Simulation summary

compound  space group  experimental value  functional  remark  atomic volume [Å^3/atom]
Ba2CrNbO6  Fm-3m  -  GGA-PBEsol  not the ground state  13
MnPd5  Cmmm  -  MACE-MPA-0 (machine-learned potential)  -  15
BaAl2Te4  I422  BaAl2Te4 (P4/nbm): volume 34.77 Å³/atom (diffraction)  r²SCAN  -  36
CaYPd4Mg2  P-6m2  -  r²SCAN  -  20
MgPt6Ga  P4/mmm  -  HSE03+SOC  -  15
Ge2P2Te5  P-3m1  -  LDA  -  25
Nb3MoS8  R3m  -  rVV10  -  20
KNaCu2Te2  P-3m1  -  r²SCAN  -  26